Computed values

Ru2CoNi (P2/m, monoclinic) by GGA-PBE => magnetic moment per atom 0.36 Bohr magnetons per atom
ordered Ta0.25Nb0.75Co2 (P3m1, trigonal), AFM stacking of FM (11-20) layers by GGA-PBEsol (remark: doubtful) => magnetic moment per atom 0.19 Bohr magnetons per atom
MnCoPdNi (Pmmm, orthorhombic), biaxial ε_∥ = +0.5%, (001) plane by GGA-PBEsol => magnetic moment per atom 1.39 Bohr magnetons per atom
Li2MgMn3O8 (R-3m, rhombohedral), biaxial ε_∥ = -0.8%, (0001) plane by GGA-PBEsol => magnetic moment per atom 0.64 Bohr magnetons per atom; vs measured: Li2MgMn3O8 (P4332): net moment = 0.643 μB/atom (roughly, at 1.8 K, by magnetisation measurements, on a polycrystal)
ordered Hf0.5Ti0.5MoO4 (P2/m, monoclinic), [001] axis strained uniaxially by +0.5% by HSE => magnetic moment per atom 0.33 Bohr magnetons per atom
SrNi3Cr4O12 (Im-3, cubic) by r²SCAN => magnetic moment per atom 0.10 Bohr magnetons per atom
PbMnI4 (R-3m, rhombohedral), +1% biaxial (0001) strain at constant perpendicular cell length by PBE+D3(BJ) => magnetic moment per atom 0.83 Bohr magnetons per atom
Hf3VS8 (P-3m1, trigonal) by rVV10 => magnetic moment per atom 0.08 Bohr magnetons per atom
Ba2Mn3As2O2 (I-4m2, tetragonal), [110] axis strained uniaxially by -3% by revPBE => magnetic moment per atom 0.44 Bohr magnetons per atom
CeRu2Si2 (I4/mmm, tetragonal), [100] axis strained uniaxially by -3% by SCAN => magnetic moment per atom 0.19 Bohr magnetons per atom
HfTi2VO8 (P2, monoclinic), biaxial ε_∥ = +0.8%, (010) plane by GGA-PBEsol => magnetic moment per atom 0.08 Bohr magnetons per atom
CaMn2PAs (P3m1, trigonal), at p = 4 GPa by GGA-PBEsol => magnetic moment per atom 0.03 Bohr magnetons per atom
face-centered cubic Ni by r²SCAN => magnetic moment per atom 0.68 Bohr magnetons per atom; vs measured: saturation moment per atom = 0.6 μB (fcc)
NiI2 (C2/m) by r²SCANh => magnetic moment per atom 0.00 Bohr magnetons per atom
gamma′-TiCo3 by GGA-PBEsol (remark: doubtful) => magnetic moment per atom 0.63 Bohr magnetons per atom
WReS4 (P-6m2, hexagonal) by DFT-LDA => magnetic moment per atom 0.00 Bohr magnetons per atom
Eu3CdO4 (Pm-3m, cubic) by r²SCAN => magnetic moment per atom 2.58 Bohr magnetons per atom
AgNiTiO4 (Imma, orthorhombic) by r²SCAN => magnetic moment per atom 0.14 Bohr magnetons per atom
YTi2Co3Si3 (Amm2, orthorhombic) by GGA-PBE => magnetic moment per atom 0.00 Bohr magnetons per atom
NaFe5Ta4O18 (Cm, monoclinic) by PBE+U => magnetic moment per atom 0.18 Bohr magnetons per atom
CrFeCN (P3m1, trigonal), biaxial ε_∥ = -2.4%, (0001) plane by GGA-PBEsol => magnetic moment per atom 0.47 Bohr magnetons per atom
ReNbMo2S8 (P-6m2, hexagonal) by PBE+D3(BJ) => magnetic moment per atom 0.03 Bohr magnetons per atom
MnCoAs (P4/nmm, tetragonal) by GGA-PBE => magnetic moment per atom 1.05 Bohr magnetons per atom
BiMnO3 (R3c, rhombohedral) by GGA-PBEsol => magnetic moment per atom 0.80 Bohr magnetons per atom; vs measured: BiMnO3 (monoclinic distorted perovskite, C2/c): saturation moment per atom = 0.72 μB (ceramic, 5 K, magnetometry)
CrFeZnGa (P4mm, tetragonal) by GGA-PBE => magnetic moment per atom 1.24 Bohr magnetons per atom
NaMnF4 (P2_1/c, monoclinic) by r²SCAN => magnetic moment per atom 0.67 Bohr magnetons per atom
VSeO4 (P2_1/c, monoclinic), ferromagnetic order by r²SCAN => magnetic moment per atom 0.17 Bohr magnetons per atom
Ag3Fe (Fm-3m, cubic) by BLYP => magnetic moment per atom 0.74 Bohr magnetons per atom
Nd2PtO4 (Cmmm), on the lattice of Nd2NiO4 by r²SCAN => magnetic moment per atom 0.03 Bohr magnetons per atom
MoCoNi (I4mm) by DFT-LDA => magnetic moment per atom 0.26 Bohr magnetons per atom
half-Heusler ErNiSb (F-43m, cubic) by GGA-PBE => magnetic moment per atom 0.93 Bohr magnetons per atom
BaCoF4 (Cmc2_1, orthorhombic), biaxial ε_∥ = +0.5%, (001) plane by GGA-PBEsol => magnetic moment per atom 0.50 Bohr magnetons per atom